With r²SCAN, we obtain for SrNi2Si2N in I4/mmm a B0 of 135 GPa.
Calculations on Ru5Rh7 in Amm2, #38 with r2SCAN+rVV10 yield an atomic volume of 14 Å³ per atom.
Calculations on the (101) surface of Zn2AlO2N in Cc with r²SCAN yield a γ_surf of 1.7 J m⁻².
Calculations on Cd15ReO8Te8 in C2, #5 with r²SCAN yield a mass density of 6.58 g/cm³, an energy relative to the most stable decomposition products of 232 meV per atom, a cohesive energy Ec of 2.69 eV/atom and a DOS(EF) of 0.09 per eV per atom.
With r²SCAN, we obtain for the (2-1-16) LuGa(BO3)2 surface in R-3, #148 a γ_surf of 1.1 J m⁻².
Calculations on L12 TiIr3 in Pm-3m, #221 with r²SCAN yield a spin polarization of the current (negative for minority spin) of 0.00 %, a min. plasma freq. over all directions of 5.88 eV, a largest principal plasma frequency of 5.88 eV, a ρ0λ of 8.1 10⁻¹⁶ Ω m², a resistivity–mean free path product along the most favorable axis of 8.1 10⁻¹⁶ Ω m² and a resistivity times electron mean free path along the axis where the product is largest of 8.1 10⁻¹⁶ Ω m².
Calculations on Cu2MgSiSe2S2 in C2, #5 with DD-r2SCANH with spin-orbit coupling yield a calculated VBM–CBM gap of 2.7 eV.
Calculations on FeAlB in Pmma, #51 with r²SCAN yield a formation energy of -0.1 eV/atom.
Calculations on the (110) magnesium germanium arsenide surface in I-42d, #122 with band alignment in G0W0 (on r2SCAN's bands) yield an E_vac − E_VBM at the G0W0 level of 5.84 eV.
With r2SCAN for the defects, against the other code's G0W0 band edges, we obtain for strontium peroxide in Immm, #71 a p-type doping limit above the G0W0 VBM of 0.52 eV.
With r²SCAN, we obtain for ZrAuZn4 in I-4m2, #119 an atomic volume of 16 Å³ per atom.
With r²SCAN, we obtain for Mn3Fe3Si2 in R3m, #160 a shear elastic modulus of 44 GPa and an elastic modulus (E) of 120 GPa.
With r2SCANh, we obtain for Ti6Nb17MoO36 in P1 a mass density of 5.42 g/cm³ and an energy relative to the most stable decomposition products of 7 meV per atom.
With HSE, we obtain for beta-MgMoO4 in C2/m a calculated Eg^dir of 5.22 eV and a calculated E_gap with SO coupling of 5.18 eV. In experiments on MgMoO4 (C2/m), the optical gap is 4.97 eV (the energy at which the edge's Urbach tails converge, from 100 to 500 K, by optical absorption, on a single crystal) and the band gap is 4.97 eV (single crystal, optical absorption edge).
Calculations on the (0001) surface of Fe3GaSn2 in P6/mmm with r²SCAN yield a γ_surf of 1.2 J m⁻².
With r²SCAN, we obtain for dilute-limit Zn incorporation in Co3Ir in Pm-3m, #221 a dilute heat of solution of Zn of -0.17 eV, a Zn dissolution enthalpy under solute-saturated conditions of 0.31 eV and a Zn solute misfit volume ΔV of 1.7 Å^3.
With r²SCAN, we obtain for PrCoSi in P4/nmm, #129 a B0 of 61 GPa.
Calculations on the (10-12) NaSiP surface in P6_3mc, #186 with r2SCAN+rVV10 (remark: may be polar) yield a γ_surf of 0.9 J m⁻².
With r2SCAN+U+rVV10, we obtain for orthorhombic perovskite yttrium scandate a calculated Eg^dir of 5.06 eV.
Calculations on Ga15NbSe40 in P1, #1 with HSE yield a calculated VBM–CBM gap of 1.6 eV.
Calculations on the (100) Nb6ReAu surface in Pm-3, #200 with r²SCAN yield a γ_surf of 2.6 J m⁻².
Calculations on the (001) surface of Y2Ni2Al in Immm (no spin) with r²SCAN yield a γ_surf of 1.3 J m⁻².
Calculations on CaAl2Se2S2 in Fddd, #70 with r2SCAN+U, at the ground state's structure yield a Ce(III) 5d level depth below EC (est.) of 1.39 eV.
With DD-RSH-CAM with spin-orbit coupling, we obtain for As16S17 in P1, #1 a calculated VBM–CBM gap of 3.0 eV.